Computed values

Calculations on Na2SnWO6 in R-3 with mBJ yield a calculated smallest direct gap of 3.917 eV.
With PBE, we obtain for Pb2NbZrO6 in P4/mmm (-1.5% biaxial strain in the (001) plane) a density of states within about 0.2 eV of the Fermi level of 0.360 states/eV per atom, an energy relative to the unstrained cell of 6.903 meV/atom and a mean in-plane stress, positive in tension of -5.299 GPa.
Calculations on ordered Ge$_{0.5}$Si$_{0.5}$C in P3m1 with HSE06@PBE yield a calculated smallest direct gap of 4.139 eV.
Calculations on HfIr3 in Pm-3m with revPBE yield a volume of 15.8 Å³/atom. Measurements on it find a volume of 15.23 Å³/atom (diffraction).